{"compound": "Hf2ZrSSe5", "space_group": "Cm", "system": "+1% biaxial strain in the (001) plane", "method": "HSE06+D3", "calculated Eg^dir [eV]": 2.051, "elastic strain energy [meV/atom]": 2.069, "⟨σ∥⟩ (tension positive) [GPa]": 1.361}
{"compound": "trigonal LiNbO3", "system": "+0.5% isotropic strain within the (0001) plane", "method": "PET-OMat-S+D3(BJ) (machine-learned potential)", "average volume per atom [Å³/atom]": 10.8, "expt.": "unstrained LiNbO3 (R3c): volume = 10.62 Å³/atom (300 K, diffraction)"}
{"compound": "BeCd5Se2Te4", "space_group": "P3m1", "method": "PET-OMat-S (machine-learned potential)", "average volume per atom [Å³/atom]": 31.8}
{"compound": "tetragonal BaAg2Si2", "space_group": "No. 139", "system": "at the lattice parameters of BaAg2Ge2", "method": "DFT (PBEsol)", "nearest-neighbor distance averaged over all atoms [Å]": 2.742, "average nearest-neighbor distance at the 5-coordinate Si site [Å]": 2.643}
{"compound": "tetragonal Zr3In2Zn", "space_group": "No. 123", "method": "r2SCAN meta-GGA", "phonon-limited basal-plane resistivity at room temperature [μΩ cm]": 23.00, "phonon-limited resistivity along the c axis at room temperature [μΩ cm]": 111.6, "electron-phonon coupling constant λ": 0.375, "electronic mean free path at room temperature [nm]": 6.703}
{"compound": "SrTiO3", "space_group": "P21/m", "system": "-1.5% uniaxial strain along [001]", "method": "DFT (PBEsol)", "min. optical phonon freq. at Γ (imag. as negative) [cm⁻¹]": 61.63, "direction-averaged optical dielectric constant": 3.610, "direction-averaged n(0)": 1.900, "expt.": "unstrained SrTiO3 (Pm-3m): electronic permittivity = 6.1 (refractive index squared), refractive index = 2.409 (single crystal, at 589 nm, Verneuil boule)"}
{"compound": "rhombohedral Sn3Ge4S3Se4", "space_group": "No. 160", "method": "SevenNet-l3i5 (machine-learned potential)", "bulk modulus B [GPa]": 34}
{"compound": "beta-Ga2O3", "space_group": "No. 12", "system": "+2.4% isotropic strain within the (100) plane", "method": "r2SCAN+D4", "average volume per atom [Å³/atom]": 10.6, "expt.": "unstrained Ga2O3 (C2/m): volume = 10.44 Å³/atom (273 K, diffraction)"}
{"compound": "BeZn3S4", "space_group": "P-4m2", "method": "r2SCAN meta-GGA", "mass per unit volume [g cm⁻³]": 3.799, "nearest-neighbor distance averaged over all atoms [Å]": 2.261, "a [Å]": 3.706, "c [Å]": 10.61, "average nearest-neighbor distance at the 4-coordinate Be site [Å]": 2.168}
{"compound": "orthorhombic GaAl2N3", "space_group": "No. 71", "system": "P = 2 GPa", "method": "HSE06+BSE", "RI at 589 nm (incl. excitons)": 2.430, "expt.": "GaAl2N3 (alloy, P63mc): refractive index = 2.176 (film, in the basal plane, prism coupling at 632.8 nm)"}
{"compound": "tetragonal ScGaAl2N4", "space_group": "No. 99", "system": "P = 2 GPa", "method": "PET-MAD-S 1.6 (machine-learned potential)", "average volume per atom [Å³/atom]": 9.3}
{"compound": "monoclinic BaCaPdO4", "space_group": "No. 10", "method": "r2SCAN+D3(BJ)-ATM", "highest zone-center phonon frequency of the computed cell [cm⁻¹]": 508.1, "alloy formation enthalpy from the Cmmm parent compounds Ba2PdO4 and Ca2PdO4 [meV/atom]": -6.269}
{"compound": "AgAlSeS", "space_group": "I212121", "method": "rMS-RPBEl", "average volume per atom [Å³/atom]": 23.3}
{"compound": "rhombohedral Cs2SN2", "space_group": "No. 166", "method": "HSE06 hybrid DFT", "calculated Eg^dir [eV]": 2.309}
{"compound": "Sn2PtSSe5", "space_group": "P3m1", "method": "r2SCAN+rVV10+SOC", "average volume per atom [Å³/atom]": 24.0}
{"compound": "cubic Ba2P", "space_group": "No. 225", "method": "PET-OMat-S (machine-learned potential)", "min. optical phonon freq. at Γ (imag. as negative) [cm⁻¹]": 79.07}